DFT results

ScAg5Si (P4/mmm, #123) was studied in rev-vdW-DF2, where its computed band gap equals 0.0 eV. Zr2As (P-62m, #189) was studied in PET-MAD-S 1.6 (machine-learned potential), where its C44 equals 66.29 GPa, its νH equals 0.294, its polycrystalline longitudinal elastic wave velocity vl equals 5.247 km/s, its transverse sound velocity vt of the polycrystalline aggregate equals 2.833 km/s and its θD^el equals 346.8 K. magnesium hafnate (R3c, #161) was studied in DFT-LDA, where its V/N equals 11 A^3/atom. GeHfO3 (P21/m) was studied in r²SCAN (remark: doubtful), where its average electron effective mass equals 0.82 m0. molybdenum diphosphide (P-6m2, #187) was studied in TM, where its V/N equals 16 A^3/atom. NbNi3 (Pmmn) (+1% uniaxial strain along [010]) was studied in r²SCAN, where its longest center-to-vertex distance in the Ni coordination polyhedron equals 2.685 Å and its avg. transverse strain εT equals -0.281 %. ScTiNi2 (P4/mmm, #123) was studied in PET-OMat-S (machine-learned potential), where its frequency of the lowest Γ-point optical mode (negative values denote imaginary frequencies) equals 125.6 1/cm. Within PET-MAD-S 1.6+D3(BJ) (machine-learned potential), mercurous nitrite (P21/c, #14) (at 3 GPa) is found to have a frequency of the lowest Γ-point optical mode (negative values denote imaginary frequencies) of 28.77 1/cm. Within SevenNet-0 (machine-learned potential), Fe2Ni2Ga (R-3m) is found to have a C44 of 39.64 GPa, a νH of 0.372, a polycrystalline longitudinal elastic wave velocity vl of 4.780 km/s, a transverse sound velocity vt of the polycrystalline aggregate of 2.160 km/s and a θD^el of 319.4 K. Within r²SCAN, In2Ga2Al2SbAs5 (P1, #1) is found to have an E_form of -0.4 eV per atom. Within GGA-PBEsol, CoNi5 (Cmmm, #65) is found to have a V/N of 10 A^3/atom. Within GGA-PBEsol, Ga2NAs (P3m1, #156) (+0.5% isotropic strain within the (11-20) plane) is found to have a frequency of the lowest Γ-point optical mode (negative values denote imaginary frequencies) of 46.72 1/cm. VZnAl2 (I-4m2) was studied in HSE, where its mean density of states in a window of roughly ±0.2 eV centred on EF equals 0.321 states/eV per atom, its average electron speed at the Fermi level equals 5.602 10⁵ m/s, its shear modulus (VRH average) equals 81.16 GPa, its isotropic Young's modulus in the Voigt–Reuss–Hill (VRH) scheme equals 200.2 GPa, its C11 equals 194.3 GPa and its C12 equals 136.5 GPa. Sc2ZnAl3 (R-3m, #166) was studied in rSCAN, where its mean density of states in a window of roughly ±0.2 eV centred on EF equals 0.674 states/eV per atom. Within r²SCAN, Na2ScO6I (R-3, #148) (remark: doubtful) is found to have a hole conductivity effective mass (directional harmonic mean) of 3.302 m0. SbBN2 (P-4m2, #115) was studied in DFT-LDA (remark: doubtful: it relaxed to a cell whose proportions differ from the given one's by over 8%), where its E_form equals 0.1 eV per atom. Within r²SCAN, SnGe9Si2 (P3m1) is found to have a length of lattice vector a of 4.017 Å, a cell length c of 19.95 Å, a mass per unit volume of 4.934 g/cm^3 and an average nearest-neighbor distance ⟨dNN⟩ of 2.451 Å. Within DFT-LDA, ordered Ga0.4Al0.6N (Imm2, #44) is found to have an average electron effective mass of 0.27 m0. ZnSiO3 (R3c) was studied in r²SCAN, where its frequency of the lowest Γ-point optical mode (negative values denote imaginary frequencies) equals 103.7 1/cm and its κph(300 K) perpendicular to the c axis equals 10.67 W m⁻¹ K⁻¹. Within r²SCAN, Ag2MgGeSe2Te2 (C2, #5) is found to have a ⟨dNN⟩ (Mg site, 4-fold coordination) of 2.730 Å. Co2PtNiAlSi (I212121, #24) was studied in r²SCAN (remark: without LO-TO splitting), where its top zone-centre optical mode equals 431 1/cm. Within GGA-PBEsol, HfTiNbSn (P4mm, #99) (remark: without LO-TO splitting) is found to have a top zone-centre optical mode of 247 1/cm. Within PET-OMat-S (machine-learned potential), HgZn5S3Se3 (P3m1, #156) is found to have an E_form of -0.6 eV per atom. Cu2AlBS4 (I-4, #82) was studied in HISS (remark: without LO-TO splitting), where its top zone-centre optical mode equals 665 1/cm. Within r²SCAN, Lu2Tl2SSe3 (P3m1, #156) is found to have a frequency of the lowest Γ-point optical mode (negative values denote imaginary frequencies) of 30.43 1/cm, a mean clamped-ion dielectric constant of 7.293, an isotropically averaged refractive index n(λ → ∞) of 2.700 and an extraordinary minus ordinary refractive index of 0.147. magnesium telluride (R3m, #160) was studied in PBEsol+D3(BJ), where its V/N equals 33 A^3/atom. Experiment gives MgTe (P63mc) a volume of 32.42 Å³/atom (diffraction). iron monoboride (P-6m2, #187) (+1.5% isotropic strain within the (11-20) plane) was studied in r²SCAN, where its strain perpendicular to the (11-20) plane equals -1.063 %. Ba2PbSnSe3S (Pm, #6) was studied in HSE, where its V/N equals 32 A^3/atom. Al2SeSCl2 (P-1) was studied in PET-OMAD-S+D3(BJ) (machine-learned potential) (remark: doubtful: it relaxed to a cell whose proportions differ from the given one's by over 8%), where its frequency of the lowest Γ-point optical mode (negative values denote imaginary frequencies) equals 49.45 1/cm. CaAu2Ga3 (P6/mmm, #191) was studied in r²SCAN, where its V/N equals 19 A^3/atom. Within r²SCAN, Ga2LuAlS6 (R3, #146) is found to have an ε(0) of 28. Within r²SCAN, FrLaO2 (P63/mmc, #194) (remark: without LO-TO splitting) is found to have a top zone-centre optical mode of 425 1/cm.